Computed values

PET-OMat-S (machine-learned potential) predicts that B2 AuMg (#221) (remark: without LO-TO splitting) has a highest optical phonon frequency at Γ of 188 cm⁻¹.

PBEsol gives sphalerite zinc telluride (+1% (001) biaxial strain) a volumetric mass density of 5.700 g/cm3, an average nearest-neighbour interatomic distance of 2.633 Å, a shortest Te–neighbor distance in the first coordination shell of 2.633 Å and a longest Te–X distance (X = first-shell neighbor) of 2.633 Å. As measured, unstrained ZnTe (zincblende, F-43m) has a density of 5.639 g/cm³.

SevenNet-l3i5 (machine-learned potential) predicts that rocksalt hafnium carbide has an atomic volume of 12.6 Å^3/atom.

PBEsol gives hexagonal rhenium diboride a single-crystal elastic constant C33 of 1081 GPa, a single-crystal elastic constant C44 of 278.5 GPa, a νH of 0.187, a vL (polycrystal) of 7.640 km s⁻¹, a vt (polycrystal) of 4.740 km s⁻¹ and a θD from the mean sound velocity of 747.1 K. Experimentally, ReB2 (P63/mmc) has a C33 of 1023 GPa (hexagonal ReB2 type, 295 K, resonant ultrasound spectroscopy), a C44 of 269 GPa (hexagonal ReB2 type, 295 K, resonant ultrasound spectroscopy), a Poisson's ratio of 0.21 (hexagonal ReB2 type, 295 K, resonant ultrasound spectroscopy) and a Debye temperature of 731 K (hexagonal ReB2 type, 295 K, from elastic constants, resonant ultrasound spectroscopy).

PBEsol gives sphalerite (zinc sulfide) a bulk elastic modulus of 79 GPa. In the lab, it shows a bulk modulus of 76.9 GPa (sphalerite).

PBEsol predicts that VHfCSi (#123) has a density of states within about 0.2 eV of the Fermi energy of 0.652 states/eV per atom, a mean carrier speed at the Fermi energy of 3.100 10⁵ m/s, an isotropic shear modulus μ (Hill approximation) of 84.86 GPa, an E_VRH of 216.9 GPa, a single-crystal elastic constant C11 of 255.2 GPa and a single-crystal elastic constant C12 of 136.1 GPa.

PET-OMAD-S (machine-learned potential) gives BaAuSF (P4/nmm) (remark: without LO-TO splitting) a highest optical phonon frequency at Γ of 273 cm⁻¹.

LDA gives ilmenite magnesium titanate a calculated smallest valence-to-conduction band gap at the same k-point of 3.577 eV. Measurements on MgTiO3 (R-3) find a band gap of 3.7 eV (298 K).

r2SCAN predicts that B3 beryllium telluride has a calculated band gap of 2.32 eV. As measured, BeTe (F-43m) has a band gap of 2.8 eV (indirect).

PBEsol predicts that barium (#229) has an atomic volume of 58.2 Å^3/atom. In experiments on it, the volume is 62.50 Å³/atom (5 K, diffraction).

r2SCAN+D4 predicts that InGa₂PBi₂ (#119) has a density of states within about 0.2 eV of the Fermi energy of 0.075 states/eV per atom.

PBE+D3(BJ) predicts that perovskite KZnF3 (Pm-3m) has a calculated smallest valence-to-conduction band gap at the same k-point of 5.486 eV.

PBEsol gives SbIn (#221) (in the unit cell of RhIn) a mean carrier speed at the Fermi energy of 16.96 10⁵ m/s.

SevenNet-l3i5 (machine-learned potential) predicts that HfZrCO (P3m1) has an isotropic shear modulus μ (Hill approximation) of 63.28 GPa, an E_VRH of 172.3 GPa, a single-crystal elastic constant C11 of 321.4 GPa, a single-crystal elastic constant C12 of 145.2 GPa, a single-crystal elastic constant C13 of 149.6 GPa and a single-crystal elastic constant C33 of 340.6 GPa.

revPBE gives NaHF2 (I4/mcm) an atomic volume of 11.1 Å^3/atom. In the lab, NaHF2 (R-3m) shows a volume of 11.98 Å³/atom (diffraction).

LDA gives cubic strontium fluoride (at 6 gigapascals) a calculated smallest valence-to-conduction band gap at the same k-point of 7.351 eV.

PET-MAD-S 1.6 (machine-learned potential) gives TiPtRuNb (#99) a ΔHf of -0.64 eV per atom.

r2SCAN gives TaNbC2 (P-4m2) an atomic volume of 14.0 Å^3/atom.

PBEsol predicts that AlNb₂C MAX phase (at 6 gigapascals) has a volume change of -2.989 %.

PBEsol0 predicts that LiRbSe (#129) has a calculated smallest valence-to-conduction band gap at the same k-point of 4.103 eV.

rSCAN gives ordered In₀.₂₅Ga₀.₇₅P (#115) (remark: doubtful) a CBM effective mass of 0.21 m_e.

r2SCAN gives ScSe (Fm-3m) (on the lattice of ScS) a bulk elastic modulus of 155 GPa.

PBEsol gives VTaTiC₃ (#107) a resistivity–mean free path product in the basal plane of 8.846 10⁻¹⁶ Ω m², an out-of-plane (c-axis) ρλ product of 8.020 10⁻¹⁶ Ω m², a νH of 0.214, a vL (polycrystal) of 8.254 km s⁻¹, a vt (polycrystal) of 4.980 km s⁻¹ and a θD from the mean sound velocity of 762.4 K.

non-SCC DFTB (tight binding) predicts that BN (F-43m) (at 10 GPa) has an atomic volume of 6.1 Å^3/atom. Experiment gives BN (F-43m) at ambient pressure a volume of 5.91 Å³/atom (diffraction).